Within DD-RSH-CAM with spin-orbit coupling, Ba4Ga4SnSe12 (space group P-42_1c) (structure relaxed with r2SCAN+rVV10) is found to have a computed E_gap of 2.8 eV. When it is measured, the band gap is 2.16 eV (tetragonal). Within QSGW with the vertex, RbAuCl4 (space group C2/c) (structure relaxed with r2SCAN+rVV10) is found to have a computed E_gap of 4.8 eV. Experiment gives it an optical gap of 2.37 eV (layered ABX4 type, monoclinic, powder absorption spectroscopy). BiO(IO3) (space group Pca21) was studied in optB88-vdW, where its computed E_gap equals 2.3 eV. When BiO(IO3) (Pca21) is measured, the optical gap is 3.17 eV (powder, indirect, hydrothermal 72 h, 52 nm crystallites, diffuse reflectance Tauc plot). Within r2SCANh, NdPO4 (space group P21/c) (remark: 4f levels left out) is found to have a computed E_gap of 7.3 eV. Within HSE06, CsBiGeS4 (space group P2_1/c) is found to have a computed E_gap of 3.0 eV. When CsBiGeS4 (monoclinic) is measured, the band gap is 2.28 eV. α-Sb2Te3 was studied in PBE0, where its computed E_gap equals 1.2 eV. As measured, Sb2Te3 (R-3m) has a band gap of 0.3 eV (rhombohedral). Within r2SCANh, SeO2 (space group P4_2/mbc) is found to have a computed E_gap of 5.0 eV. Within G₀W₀@HSE06, KY(TeO3)2 (space group Pnma) (r2SCAN-optimized structure) is found to have a computed E_gap of 5.6 eV. tetragonal BaC2 was studied in r2SCANh, where its computed E_gap equals 2.7 eV. Within r2SCAN0, zero-dimensional perovskite Cs4PbBr6 (space group R-3c) is found to have a computed E_gap of 5.7 eV. In experiments on it, the optical gap is 3.9 eV (Pb2+ A-band transition energy). minium (Pb3O4) (r2SCAN-optimized structure) was studied in an optimally tuned hybrid with spin-orbit coupling, where its computed E_gap equals 2.3 eV. Experimentally, it has a band gap of 2.25 eV (red lead). macedonite (PbTiO3) (r2SCAN-optimized structure) was studied in GLLB-SC, where its computed E_gap equals 3.3 eV.